Simulation summary

crystal; symmetry; system; observed; method; remark; result
CaAl2Te2Se2; Pnc2; -; -; MACE-MPA-0+D3(BJ) (machine-learned potential); without LO-TO splitting; highest optical phonon frequency at Γ 389 cm-1
MgSO₄; F4̄3m, no. 216; -; MgSO4 (Pnma): highest zone-centre phonon = 1256 cm⁻¹ (powder, Raman spectroscopy); PBEsol; without LO-TO splitting; highest optical phonon frequency at Γ 1144 cm-1
Mo₄Pt₃Cu; Cmm2, no. 35; in the unit cell of Mo₄Pt₃Ag; -; r²SCAN; -; "electron-phonon coupling constant λ 0.514; average distance an electron travels between collisions at 300 K 4.476 nm"
Sr₂Ru₄Ge₂AsP; Amm2, no. 38; under biaxial strain of +2% in the (100) plane; -; r²SCAN; -; "longest center-to-vertex distance in the Ge coordination polyhedron 2.442 Å; strain component in the direction normal to (100) -0.770 %"